Simulation summary

With r2SCAN, we obtain for Cd6Se5Te (Cm) (+0.75% biaxial strain in the (010) plane) a volume of 30 Å³/atom.
With revPBE, we obtain for Zr3SiO8 (Pmm2) (on the lattice of Zr3TiO8) a mean electron mass of 0.55 m_e.
With PBE+U, we obtain for Co2FeLi3O6 (C2/m) an energy of formation of -1.8 eV/atom.
Calculations on ordered Mg2SbBr0.5Cl0.5 (P2/m) with PBE (remark: doubtful: the cells may differ in a second way, such as a distortion that only some of them made, so their differences needn't come from the stated change) yield a volume of 32 Å³/atom.
With HSE06@PBE, we obtain for calcium fluoride (Fm-3m) a theoretical smallest direct gap of 9.472 eV. Experimentally, it has a smallest direct gap of 12.1 eV (far-UV reflectance).
Calculations on rutile GeO2 (P42/mnm) with PBE (remark: doubtful: it includes the strain energy of another functional's geometry) yield an energy relative to the P3221 structure of -3.79 meV/atom.
With PBE, we obtain for SrGeSe3 (R32) a theoretical band gap of 0.0 eV.
Calculations on ordered Ge0.25Si0.75O2 (P3) (-0.8% uniaxial strain along [0001]) with PBEsol yield a mean transverse strain of 0.313 %.
Calculations on ZnHgCdS3 (Imm2) (+6.75% shear strain between [001] and [100]) with HSE06@PBE yield a theoretical smallest direct gap of 1.678 eV.
Calculations on 21R-silicon carbide (R3m) (+0.8% biaxial strain in the (0001) plane) with GFN1-xTB (tight binding) yield a hole mass (harmonic mean over directions) of 0.915 m_e. In the lab, unstrained SiC (4H, P63mc) shows a hole mass of 1 m_e (300 K).
Calculations on LiGaO2 (P41212) with PBEsol yield a theoretical band gap of 3.3 eV. In experiments on LiGaO2 (orthorhombic, Pna21), the band gap is 5.6 eV.
With PBE, we obtain for a sheet of NbTe2 a work function of 5.0 eV.